Calculated properties

Formula & Symmetry & Case & Method & Cell volume per atom [Å³ per atom] & expt. \\
\hline
Y₅Cu₄Ga & P4/mmm, tetragonal & -2.4% uniaxial strain along [001] & GGA-PBEsol & 20.2 & - \\
Au2ZnSiS2Te2 & C2 & - & PET-MAD-S 1.6 (machine-learned potential) & 24.7 & - \\
beta-iron disilicide & - & -2% biaxial strain in the (010) plane & r²SCAN & 11.9 & unstrained FeSi2 (Cmce): volume = 12.54 Å³/atom (diffraction) \\
Hf₄PbC₂Se & P6̄m2, hexagonal & - & r²SCAN & 16.9 & - \\